PBEsol gives Zn₂PbS₂Se (space group I4̄m2) a heat of formation of -0.53 eV atom⁻¹. r²SCAN gives Cu (space group Fm3̄m) (biaxially strained by +1.6% in the (001) plane) an electronic density of states near the Fermi level (within about 0.2 eV) of 0.286 states/eV per atom, a Fermi-surface average of vF of 11.39 10⁵ m/s, a polarization-averaged intraband plasma energy of 9.225 eV, an intraband plasma energy for polarisation parallel to the basal plane of 9.235 eV, an intraband plasma frequency ωp (E ∥ c) of 9.207 eV and a bulk resistivity × MFP, directional mean of 6.626 10⁻¹⁶ Ω m². Experiment gives unstrained Cu (Fm-3m) a plasma energy of 9.3 eV (bulk), a plasma energy of 8.7 eV (Drude fit with constant interband permittivity) and a plasma energy of 9.3 eV (bulk, Drude parameter). PBEsol gives Ta (space group Im3̄m) an atomic volume of 17.7 A^3/atom. Experimentally, it has a volume of 18.06 Å³/atom (diffraction). PBEsol predicts that SiGe (space group Pmma) (-1% biaxial strain in the (001) plane) has an isotropic aggregate VP of 6.370 km/s, a transverse wave speed cT in a polycrystalline solid of 3.779 km/s and an elastic Debye temperature θD of 451.5 K. optB88-vdW gives Pd₂BaP₂ (space group I4/mmm) an atomic volume of 19.6 A^3/atom. GLLB-SC gives Al₂S₃ (space group Cc) (keeping the Ga₂S₃ lattice) a theoretical band-gap energy of 5.12 eV. Experiment gives unstrained Al2S3 (P61) a band gap of 4.1 eV. LDA predicts that rocksalt BaO has a VRH Poisson's ratio of 0.296, an isotropic aggregate VP of 4.737 km/s, a transverse wave speed cT in a polycrystalline solid of 2.549 km/s and an elastic Debye temperature θD of 310.5 K. As measured, BaO (Fm-3m) has a Poisson's ratio of 0.297 (isotropic average of measured elastic constants), a longitudinal speed of sound of 4.489 km/s (rock salt, 280 K, adiabatic, Hill average of single-crystal constants, ultrasonic pulse), a transverse speed of sound of 2.43 km/s (rock salt, 298 K, adiabatic, Hill average of single-crystal constants, ultrasonic pulse) and a Debye temperature of 291.6 K (rock salt, 298 K, from elastic constants, Hill average of single-crystal constants). PBEsol gives rock-salt LiCl (space group Fm-3m) (at 6 GPa) (remark: doubtful) a κl,avg (300 K) of 11.63 W/(m·K) and an average lattice thermal conductivity of the isotopically pure crystal at 300 K of 12.18 W/(m·K).